* orthorhombic CuGeO₃: r2SCAN+D3(BJ) calculated band gap 0.94 eV [experimental value: optical gap = 3.5 eV (roughly, at an unstated temperature, from the absorption edge)]